In2ScAlO6 [P-6m2], V_Sc⁰, 40-atom supercell by HSE03 -> calculated largest energy gap near the Fermi level 2.038 eV, calculated HOMO-LUMO gap 0.669 eV, cell spin magnetic moment 3 μ_B, maximum site-projected spin moment 0.634 μ_B
defect chalcopyrite MnGa2S4, V_Ga⁰ (site 1 of 2), 35-atom supercell by GGA-PBE -> calculated largest energy gap near the Fermi level 0.641 eV, calculated HOMO-LUMO gap 0.000 eV; vs measured: undoped MnGa2S4 (I-4): band gap 3.75 eV (single crystal, along c, spectroscopic ellipsometry)
BeZnO2 [P3m1], Cd_Zn, on 1 of 9 sublattice sites by GGA-PBEsol -> calculated largest energy gap near the Fermi level 1.846 eV, calculated HOMO-LUMO gap 1.846 eV
Ge3N4 [I-43d] by GGA-PBE -> calculated largest energy gap near the Fermi level 1.768 eV, calculated HOMO-LUMO gap 1.768 eV
Mg3Cd3SeTe5 [P3m1], In_Cd (site 2 of 3), dopant: In, 16.7% by GGA-PBEsol -> calculated largest energy gap near the Fermi level 0.370 eV, calculated HOMO-LUMO gap 0.000 eV
CuAgGa2Se4 [I-4] by B3LYP -> calculated largest energy gap near the Fermi level 1.559 eV, calculated HOMO-LUMO gap 1.559 eV
HfPtSi [F-43m] by GGA-PBEsol -> calculated largest energy gap near the Fermi level 1.331 eV, calculated HOMO-LUMO gap 1.331 eV
α-Si3N4 [P31c], Bi substituting for Si (site 2 of 2), 1 in 12 by GGA-PBEsol -> calculated largest energy gap near the Fermi level 1.975 eV, calculated HOMO-LUMO gap 0.000 eV; vs measured: undoped Si3N4 (P31c): optical gap 5.6 eV (powder, diffuse reflectance edge)
Ge7Si3 [Cm], B substituting for Si (site 3 of 3), 1 in 9 by optB88-vdW -> calculated largest energy gap near the Fermi level 0.394 eV, calculated HOMO-LUMO gap 0.000 eV
SnO2, atomically thin sheet by PBEsol+D3(BJ) -> calculated largest energy gap near the Fermi level 2.777 eV, calculated HOMO-LUMO gap 2.777 eV
SnSi13 [R3] by GFN1-xTB (tight binding) -> calculated largest energy gap near the Fermi level 0.502 eV, calculated HOMO-LUMO gap 0.502 eV
cubic BaSnO3 [Pm-3m], neutral Ba vacancy, 35-atom cell by GGA-PBEsol -> calculated largest energy gap near the Fermi level 0.755 eV, calculated HOMO-LUMO gap 0.000 eV; vs measured: undoped BaSnO3 (cubic perovskite, Pm-3m): band gap 2.99 eV (single crystal, 297 K, indirect, optical transmission)
YNbO4 [P21] by HSE06@PBE -> calculated largest energy gap near the Fermi level 4.662 eV, calculated HOMO-LUMO gap 4.662 eV; vs measured: YNbO4 (monoclinic fergusonite, C2/c): band gap 4.55 eV (powder, UV-vis diffuse reflectance)
SnSi5Ge6 [Pmm2], Al_Si (site 2 of 3), on 1 of 10 sublattice sites by optB88-vdW -> calculated largest energy gap near the Fermi level 0.292 eV, calculated HOMO-LUMO gap 0.000 eV
K3TaO8 [I-42m] by r²SCAN+rVV10 -> calculated largest energy gap near the Fermi level 3.771 eV, calculated HOMO-LUMO gap 3.771 eV
Ge2Si5 [P1], neutral Ge-on-Si antisite (site 9 of 10), 28-atom cell by HSE -> calculated largest energy gap near the Fermi level 1.105 eV, calculated HOMO-LUMO gap 1.105 eV
K4SrSe2F2 [P4/mmm] by B3LYP -> calculated largest energy gap near the Fermi level 2.393 eV, calculated HOMO-LUMO gap 2.393 eV
CsCNS [Pnma] by HSE06@PBE -> calculated largest energy gap near the Fermi level 5.528 eV, calculated HOMO-LUMO gap 5.528 eV
GeSi3O8 [Cmmm] by PBE0@PBE -> calculated largest energy gap near the Fermi level 6.694 eV, calculated HOMO-LUMO gap 6.694 eV
MgZnSiO4 [I212121], Cd substituting for Zn, 1 in 4 by r²SCAN+rVV10 -> calculated largest energy gap near the Fermi level 3.710 eV, calculated HOMO-LUMO gap 3.710 eV
Ba2TiSnO6 [Fm-3m], V_Sn⁰, 40-atom supercell by HSE -> calculated largest energy gap near the Fermi level 3.197 eV, calculated HOMO-LUMO gap 0.000 eV, maximum site-projected spin moment 0.438 μ_B
WMo2Si6 [C222], W_Mo⁰, 36-atom supercell by HSE -> calculated largest energy gap near the Fermi level 0.352 eV, calculated HOMO-LUMO gap 0.352 eV
SiGe [C2/c], Sb_Si, on 1 of 16 sublattice sites by LDA -> calculated largest energy gap near the Fermi level 0.393 eV, calculated HOMO-LUMO gap 0.000 eV; vs measured: Si0.5Ge0.5 (alloy, amorphous): optical gap 1.43 eV (film, hydrogenated a-Si,Ge:H, about 50 at.% Ge, magnetron sputtered, Tauc plot)
Cu2InGaO4 [P-3m1] by HSE -> calculated largest energy gap near the Fermi level 1.748 eV, calculated HOMO-LUMO gap 1.748 eV